Computed values

Compound & Space group & Case & Method & Remark & Result & experimental value \\
\hline
Sr$_3$La$_4$O$_9$ & R3, #146 & - & PBEsol & - & formation energy -3.2 eV/atom & - \\
CaAg2Ga & Pnma & (100) surface, 3.9 Å film & MS-B86bl & doubtful: it includes the strain energy of another functional's geometry & surface energy 0.8 J/m2 & - \\
Ta$_8$V & I4/mmm, #139 & Sc substituting for Ta (Sc$_{\mathrm{Ta}}$) (14-fold site), 1-in-24 replacement & SG4 & doubtful: it includes the strain energy of another functional's geometry & substitution energy 0.8 eV & - \\
Au$_3$Cu$_2$In & Cmmm, #65 & - & PBEsol & without LO-TO splitting & highest zone-center phonon frequency 193 cm-1 & - \\
HfZr$_2$TiN$_4$ & P$\bar{6}$m2, #187 & Cr substituting for Ti (Cr$_{\mathrm{Ti}}$), 1-in-4 replacement & PBEsol & - & density of states within about 0.4 eV of the Fermi level 0.335 states/eV per atom; spin polarisation near the Fermi level 9.17 %; net spin moment of the cell 1.303 μB; largest spin moment on one atom 1.339 μB & - \\
ScRhPtIn & I-4m2 & (100) surface, 12.8 Å film & mBEEF & doubtful: it includes the strain energy of another functional's geometry & surface energy 1.5 J/m2 & - \\
Ga$_3$Al$_5$P$_4$As$_4$ & P1, #1 & - & r2SCAN & - & lattice constant a 3.940 Å; lattice constant b 8.795 Å; lattice constant c 10.42 Å & - \\
Ga$_7$PAs$_6$ & R3m, #160 & neutral Ga monovacancy (V$_{\mathrm{Ga}}$) (site 7 of 7), 42-atom supercell & r2SCAN & - & mean outward shift of the defect site's first shell of neighbours -0.224 Å; largest shift of a host atom 0.228 Å & - \\
LiW$_{15}$ & Cmmm, #65 & intermediate pair & MACE-MPA-0 (machine-learned potential) & - & interaction energy of the pair (negative for attraction) 0.189 eV & - \\
Zr$_3$Ti$_2$NbN$_6$ & P3m1, #156 & C substituting for N (C$_{\mathrm{N}}$) (site 3 of 6), doped with 16.7% carbon & PBEsol+DMFT & - & largest lasting moment of a d shell in the paramagnet 0.093 μB; largest instantaneous moment of a d shell 1.640 μB & - \\
NbCoNiAl & F$\bar{4}$3m, #216 & - & HSE06 & - & net magnetic moment 0.7 μB/atom & - \\
Al$_3$AsSb$_2$ & P6$_3$mc, #186 & (10$\bar{1}$0)-oriented surface, 3.7 Å slab & HSE06 & - & surface energy 0.5 J/m2 & - \\
CrPd$_2$Au & P4/mmm, #123 & neutral Cr monovacancy (V$_{\mathrm{Cr}}$), 32-atom supercell & r2SCAN+rVV10 & - & density of states within about 0.4 eV of the Fermi level 0.889 states/eV per atom; spin polarisation near the Fermi level 49.02 %; net spin moment of the cell 24.91 μB; largest spin moment on one atom 3.640 μB & - \\
Ga$_2$Al$_2$N$_3$P & R3m, #160 & (11$\bar{2}$0)-oriented surface, 4.9 Å slab & HISS & - & electron affinity 3.5 eV & - \\
Ti$_5$In$_2$Bi & I4/mmm, #139 & Ag substituting for In (Ag$_{\mathrm{In}}$), 1-in-8 replacement & HSE06 & - & density of states within about 0.4 eV of the Fermi level 0.649 states/eV per atom & - \\
YBiO$_3$ & R3c, #161 & Si substituting for Bi (Si$_{\mathrm{Bi}}$), 1-in-6 replacement & HSE06 & - & calculated widest gap near the Fermi level 2.618 eV; calculated gap between filled and empty levels 2.618 eV; net spin moment of the cell 1 μB; largest spin moment on one atom 0.290 μB & YBiO3 (defective fluorite-type cubic, Fm-3m): smallest direct gap = 3.6 eV (film, spectroscopic ellipsometry and optical transmission) \\
CrOCl & - & N substituting for O (N$_{\mathrm{O}}$) in a sheet, doped with 12.5% nitrogen & r2SCAN & - & net spin moment of the cell 23 μB; largest spin moment on one atom 2.906 μB & - \\
Sc$_3$GeN & Cmcm, #63 & Bi substituting for Sc (Bi$_{\mathrm{Sc}}$) (14-fold site), 1-in-18 replacement & HSEsol & - & density of states within about 0.4 eV of the Fermi level 0.427 states/eV per atom & - \\
Ti$_2$BiSb & P2$_1$, #4 & - & PBEsol & - & volume 20 Å³/atom & - \\
SrPbHf$_2$O$_6$ & Cm, #8 & - & LDA & - & mean electron effective mass 0.61 m_e & - \\
Ba$_3$Sr$_3$AgZn$_2$ & P31m, #157 & Hg substituting for Zn (Hg$_{\mathrm{Zn}}$), 1-in-6 replacement & HSE06 & - & substitution energy -0.9 eV & - \\
Ca$_4$La$_3$YIr$_4$Zn$_4$ & C2, #5 & - & HSE06 & - & density of states within about 0.4 eV of the Fermi level 0.526 states/eV per atom; energy of mixing from CaLaIrZn and CaYIrZn in the Amm2 structure 1.284 meV/atom & - \\
Sc$_3$ZnO & Pm$\bar{3}$m, #221 & N substituting for O (N$_{\mathrm{O}}$), 1-in-7 replacement & HSE12 & - & density of states within about 0.4 eV of the Fermi level 0.316 states/eV per atom & - \\
zinc-blende HgSe & F-43m & Ti substituting for Hg, 1 in 16 & mBEEF & doubtful: the moment doesn't fit the electron count, so bands are partly filled on this k-mesh & net spin moment of the cell 1.442 μB; largest spin moment on one atom 1.209 μB & - \\
YPt$_2$Ge & P6$_3$/mmc, #194 & - & BLYP & - & density of states within about 0.4 eV of the Fermi level 0.424 states/eV per atom & - \\
Ta$_4$CN$_3$ & P$\bar{6}$m2, #187 & - & PBEsol & - & bulk modulus 346 GPa & - \\
Ti$_2$Co & Fd$\bar{3}$m, #227 & Zr substituting for Ti (Zr$_{\mathrm{Ti}}$) (6-fold site), 1-in-16 replacement & HSE06 & - & density of states within about 0.4 eV of the Fermi level 0.642 states/eV per atom & - \\
Ca$_6$GeO$_8$ & Fm$\bar{3}$m, #225 & - & DD-RSH-CAM & - & calculated widest gap near the Fermi level 6.187 eV; calculated gap between filled and empty levels 6.187 eV & - \\
IrO$_3$ & R$\bar{3}$c, #167 & (11$\bar{2}$0)-oriented surface, 12.0 Å slab & MS-PBEl & doubtful: it includes the strain energy of another functional's geometry & surface energy 0.7 J/m2 & - \\
Sr$_3$Mn$_2$FeO$_9$ & P3m1, #156 & neutral Mn antisite on the Sr site (Mn$_{\mathrm{Sr}}$) (site 3 of 3), 45-atom supercell & r2SCAN & - & density of states within about 0.4 eV of the Fermi level 0.149 states/eV per atom; spin polarisation near the Fermi level 65.54 %; net spin moment of the cell 17 μB; largest spin moment on one atom 3.640 μB & - \\
Ir$_2$Rh & I4$_1$/amd, #141 & (001)-oriented surface, 17.2 Å slab & r2SCAN & - & mean distance to the nearest neighbour 2.664 Å; distance between the film's outermost nuclei 15.17 Å; shortest distance between two atoms 2.619 Å & - \\
ZnSnSbBi & R3m, #160 & - & PBEsol & without LO-TO splitting & highest zone-center phonon frequency 183 cm-1 & - \\